First-principles data

Task: estimate the r²SCAN result for ordered Ta0.25Nb0.75As0.25Sb0.75 in Pmm2 (remark: without LO-TO splitting).
Answer: highest-frequency Γ mode without LO–TO splitting 243 1/cm

Q: What does r²SCAN give for Al3AsSb2 in P3m1 (-2.4% biaxial strain in the (0001) plane)?
A: The lattice parameter a is 4.153 Å, the lattice parameter c is 10.56 Å, the ρ is 4.204 g cm⁻³, the mean nearest-neighbour distance is 2.540 Å, the smallest first-neighbour distance of antimony is 2.601 Å and the d_max from Sb to its first coordination shell is 2.666 Å.

Q: What does GGA-PBEsol give for SrCaGa2 in Amm2?
A: The lowest optical phonon frequency at Γ (imaginary shown as negative) is 100.8 1/cm.

Q: What does DFT-LDA give for CsCl-type FeSi?
A: The volume per atom is 9.9 Å³/atom.

Q: What does r²SCAN give for In3MgO in Pm-3m?
A: The volume per atom is 22.1 Å³/atom.

Q: What does GGA-PBEsol give for RuTi3 in Cmcm?
A: The lowest optical phonon frequency at Γ (imaginary shown as negative) is 123.8 1/cm, the λ is 0.528 and the mean free path of electrons at room temperature is 3.461 nm.

Experiment gives unstrained AlAgSe2 (I-42d) a volume of 23.83 Å³/atom (diffraction).
Task: estimate the r²SCAN result for AlAgSe2 in P-4m2 (-1.2% biaxial strain in the (001) plane).
Answer: volume per atom 24.3 Å³/atom

Q: What does HSE give for AuPdV3 in Fmm2?
A: The theoretical band gap is 0.00 eV.

Task: estimate the HSEsol result for Nb2S in P4/nmm (+3% uniaxial strain along [110]).
Answer: mean density of states in a window of roughly ±0.2 eV centred on E_F 0.489 states/eV per atom

Task: estimate the Stillinger-Weber (force field) result for Cd2ZnS3 in P3m1 (remark: without LO-TO splitting).
Answer: highest-frequency Γ mode without LO–TO splitting 443 1/cm

Q: What does r²SCAN give for YMg5 in Cmmm (+1.2% shear strain between [001] and [100])?
A: The lowest optical phonon frequency at Γ (imaginary shown as negative) is 140.3 1/cm.

Q: What does HSE give for MoCoN2 in P6_3mc?
A: The magnetic moment per atom is 0.71 μB per atom.

Q: What does r²SCAN+rVV10 give for Co5Rh4Ru in P4/mmm?
A: The volume per atom is 12.9 Å³/atom.

Q: What does GGA-PBEsol give for PdIn in Pm-3m?
A: The mean density of states in a window of roughly ±0.4 eV centred on E_F is 0.347 states/eV per atom, the G_H is 33.48 GPa, the Hill-averaged Young's modulus is 92.87 GPa, the single-crystal elastic constant C11 is 157.1 GPa, the single-crystal elastic constant C12 is 127.2 GPa and the single-crystal elastic constant C44 is 56.87 GPa.

Task: estimate the HSE result for AlHf2 in I4/mcm (on the lattice of Hf2Si).
Answer: lowest optical phonon frequency at Γ (imaginary shown as negative) 93.85 1/cm

Q: What does PET-MAD-S 1.6+D3(BJ) (machine-learned potential) give for HfTeSe2S2 in P-1?
A: The lowest optical phonon frequency at Γ (imaginary shown as negative) is 31.62 1/cm.